DFT results

Mg4CdZnS6 (P2/m) by SCAN → volume per atom 17.7 Å^3/atom
Mg4LaGa3 (P4/mmm) by vdW-DF-C09 → density of electronic states g(E) within roughly 0.2 eV on either side of the Fermi level 0.368 states/eV per atom
C22H24S2 (P-1), at 1.5 GPa by r²SCAN+D4 (remark: doubtful) → hole effective mass (harmonic mean over directions) 2.210 mₑ
HfRh4Ag2Si (P4/mmm) by HSE06 hybrid DFT (remark: without LO-TO splitting) → highest phonon wavenumber at q = 0 (without LO–TO splitting) 262 cm-1
Ta2CrZn (P4/mmm) by DFT (PBEsol) → elastic modulus C13 161.6 GPa, elastic modulus C33 237.7 GPa, elastic modulus C44 63.10 GPa, Voigt-Reuss-Hill Poisson ratio ν_VRH 0.347, longitudinal sound velocity vl (polycrystalline) 4.686 km/s, aggregate shear-wave velocity VS 2.267 km/s
3C-carborundum (F-43m) by WC → volume per atom 10.5 Å^3/atom; vs measured: volume 10.35 Å³/atom (diffraction)
Ru3ZnSi2 (P4/mmm) by r2SCAN meta-GGA → density of electronic states g(E) within roughly 0.2 eV on either side of the Fermi level 0.601 states/eV per atom
PbHg2SSe2 (Cmc2_1) by HSE06 hybrid DFT → theoretical band gap 2.08 eV
Cu2MnSbS4 (Fmm2), moments aligned ↑↑↓ by BEEF-vdW → density of electronic states g(E) within roughly 0.4 eV on either side of the Fermi level 0.449 states/eV per atom, spin polarization P close to the Fermi level 13.77 %, largest on-site spin moment 4.006 μB
SiGe (P4_322) by HSE06 hybrid DFT → volume per atom 21.3 Å^3/atom
C2N2S4 (P2_1/c) by rVV10 → lattice constant a 8.852 Å, cell parameter along the b axis 7.879 Å, unit cell dimension c 10.21 Å, ρ 1.769 g/cm3, ⟨dNN⟩ 1.516 Å, lattice angle β of the conventional cell 108.0 deg
Sc5Ag4In (P4/mmm), (001) biaxial strain, ε = +1.5% by vdW-DF3-opt1 → volume per atom 20.0 Å^3/atom
Pt3NiS8 (R-3m), (10-10) biaxial strain, ε = +1.6% by rev-vdW-DF2 → volume per atom 19.7 Å^3/atom
SnBrI (Pnma) by r²SCAN+rVV10 (remark: doubtful) → hole effective mass (harmonic mean over directions) 0.584 mₑ
HfFeHg4 (F-43m) by r2SCAN meta-GGA → density of electronic states g(E) within roughly 0.2 eV on either side of the Fermi level 0.476 states/eV per atom, spin polarization P close to the Fermi level -6.89 %, largest on-site spin moment 3.166 μB
VCo4Si5 (P3m1) by MACE-MPA-0 (machine-learned potential) → G_VRH 48.33 GPa, Young's modulus E in the Hill approximation 131.8 GPa, elastic modulus C11 216.3 GPa, elastic modulus C12 161.9 GPa, elastic modulus C13 112.0 GPa, elastic modulus C33 239.8 GPa
1T-Nb2CS2 (P-3m1), at 1.5 GPa by optB86b-vdW → density of electronic states g(E) within roughly 0.2 eV on either side of the Fermi level 0.292 states/eV per atom
CClN (Pmmn), 4.5 GPa by PBEsol+D3(BJ) → CBM effective mass 0.69 mₑ
YPd4Cu2Si (R-3m), (0001) biaxial strain, ε = -0.75% by DFT-LDA → theoretical band gap 0.00 eV
Hf2FePdP2 (P-4m2) by DFT (PBEsol) → theoretical band gap 0.66 eV
HfRuCl6 (P-31m) by r2SCAN meta-GGA (remark: doubtful) → hole effective mass (harmonic mean over directions) 8.684 mₑ
A15 Mo3Pt (Pm-3n), at 10 GPa by LDA (VWN) → theoretical band gap 0.00 eV; vs measured: Mo3Pt (A15, Pm-3n) at ambient pressure: band gap 0 eV (a metal, no gap)
Sn2S3Se (P3m1), (0001) biaxial strain, ε = +3% by r²SCAN+D3(BJ) → hole effective mass (harmonic mean over directions) 0.481 mₑ, ΔE vs. the undeformed cell 18.67 meV atom⁻¹, avg. in-plane stress (+ = tension) 4.063 GPa
carbon dioxide phase III by HSE06+D3 → unit cell dimension c 6.561 Å, ρ 1.605 g/cm3, ⟨dNN⟩ 1.162 Å, smallest first-neighbour distance of carbon 1.162 Å, longest C bond length in the first coordination shell 1.162 Å; vs measured: CO2 (solid, Pa-3): density 1.56 g/cm³ (solid)
L12 PtNi3 (Pm-3m), +3% uniaxial strain along [110] by DFT-LDA → net magnetization 0.55 μ_B/atom; vs measured: unstrained PtNi3 (Cu3Au type (L1_2), ordered, Pm-3m): saturation moment per atom 0.38 μB (annealed, ordered; extrapolated to 0 K)
CaMn2P2 (I4/mmm), no spin by r2SCAN meta-GGA → density of electronic states g(E) within roughly 0.4 eV on either side of the Fermi level 0.940 states/eV per atom
D023 MnPd3 (I4/mmm), -3% biaxial strain in the (001) plane by r2SCAN meta-GGA → density of electronic states g(E) within roughly 0.2 eV on either side of the Fermi level 0.658 states/eV per atom, spin polarization P close to the Fermi level -23.21 %, largest on-site spin moment 4.170 μB, ΔE vs. the undeformed cell 13.31 meV atom⁻¹, avg. in-plane stress (+ = tension) -5.515 GPa; vs measured: MnPd3 (I4/mmm): ordered moment 4 μB (for Mn, give or take 0.2, by neutron diffraction, on a polycrystal)
Y3HfZn2Al6 (R3m) by PET-OMat-S (machine-learned potential) → bulk modulus B0 82 GPa
GaAl2B2Sb5 (R3m) by PET-MAD-S 1.6 (machine-learned potential) (remark: without LO-TO splitting) → highest phonon wavenumber at q = 0 (without LO–TO splitting) 585 cm-1
C16H12N2O8PtS4 (P-1), at 4 GPa by rVV10 (remark: doubtful: the cell isn't fully relaxed) → volume per atom 9.8 Å^3/atom; vs measured: C16H12N2O8PtS4 (P-1) at ambient pressure: volume 11.49 Å³/atom (173 K, diffraction)
Ba2Zn2Pb (C2/c) by DFT (PBEsol) → frequency of the lowest Γ-point optical mode (negative values denote imaginary frequencies) 38.50 cm-1
Mo2RhNi5 (Amm2) by DFT (PBEsol) → volume per atom 11.9 Å^3/atom